Computed values

We ran DFT-PBEsol on the (100) surface plane of BaSrZrTiO6 (I-4, no. 82) (5.7-Å-thick slab) and found that its calculated minimum direct band gap is 3.659 eV.

When substitutional Ga on the Ge site in ordered TiSi0.75Ge0.25 (Fmmm, no. 69) (on 1 of 4 sublattice sites) is calculated with DFT-PBE, the lattice parameter a is 7.367 Å, the b is 7.651 Å, the cell parameter along the c axis is 8.492 Å, the average bond length at the dopant site (12 nearest neighbors) is 2.764 Å and the relative change in volume per atom is -0.116 %.

When Ba2HfZrS6 (P4/mmm, no. 123) is calculated with DFT-PBE, the lattice parameter a is 7.112 Å, the cell parameter along the c axis is 5.029 Å, the volumetric mass density is 4.810 g/cm^3, the average nearest-neighbor distance ⟨d_NN⟩ is 2.719 Å and the average distance from S to its 2 nearest neighbors is 2.514 Å.

When the (10-11) surface plane of GaAlO3 (R-3, no. 148) (16.3-Å-thick slab) is calculated with HSE06@PBE, the CBM depth below vacuum is 4.12 eV.

We ran DFT-PBE on the (001) surface of Nb2W3Mo2 (C2/m) (14.0 Å film) and found that its average DOS within approximately ±0.2 eV of the Fermi level is 0.714 states/eV per atom.

When a 2D sheet of SnNbVS6 (Cm, no. 8) (thickness of 2 layers) is calculated with rev-vdW-DF2, the WF is 6.02 eV.

Experiment gives AgCd (Pm-3m) a volume of 18.46 Å³/atom (diffraction). When AgCd (R-3m, no. 166) is calculated with DFT (LDA), the cell volume per atom is 17.4 Å^3/atom.

When the (110) surface plane of CoPdGeSi (P4mm, no. 99) (7.0-Å-thick slab) is calculated with MACE-MPA-0 (machine-learned potential), the surface energy γ is 0.73 J/m².

We ran PBE+D3 on Li2Ga2Se3S (Cm, no. 8) and found that its calculated band-gap energy is 0.00 eV.

In experiments on CdTe (F-43m), the band gap is 1.44 eV. We ran WC on zinc-blende CdTe (F-43m) and found that its calculated band-gap energy is 0.48 eV.

We ran r2SCAN+rVV10 on the (001) surface plane of dibarium stannate (I4/mmm, no. 139) (20.2-Å-thick slab) and found that its calculated band-gap energy is 2.79 eV.

We ran DFT-PBE on In substituting for Sn (next to 3 Ge and 1 Sn) in Sn2SiGe3 (P3m1) (1 in 12) and found that its substitution energy E_sub is -0.11 eV.

We ran DFT-PBE on the (100) surface plane of GaAl2N2As (P2_1, no. 4) (15.5-Å-thick slab) and found that its CBM depth below vacuum is 3.82 eV.

When the neutral Sb vacancy in ThSbSe (P4/nmm, no. 129) (periodic cell with 24 atoms) is calculated with DFT (LDA), the average DOS within approximately ±0.4 eV of the Fermi level is 0.578 states/eV per atom.

When a (111)-cut slab of LiAu3 (~9 Å thick, outermost Au replaced by Hg) is calculated with DFT (LDA) (remark: doubtful), the WF is 4.72 eV.

When NiRu3Si8 (Pm-3m, no. 221) is calculated with DFT-r2SCAN (remark: doubtful), the average DOS within approximately ±0.4 eV of the Fermi level is 0.417 states/eV per atom.